How well do first-principles methods describe C6H4N2O2S3 (P21/c)?

### Volume
| source | value | notes |
|---|---|---|
| r2SCAN+rVV10 | 12.39 Å³/atom | calculated |
| measured | 12.87 Å³/atom | 100 K, diffraction |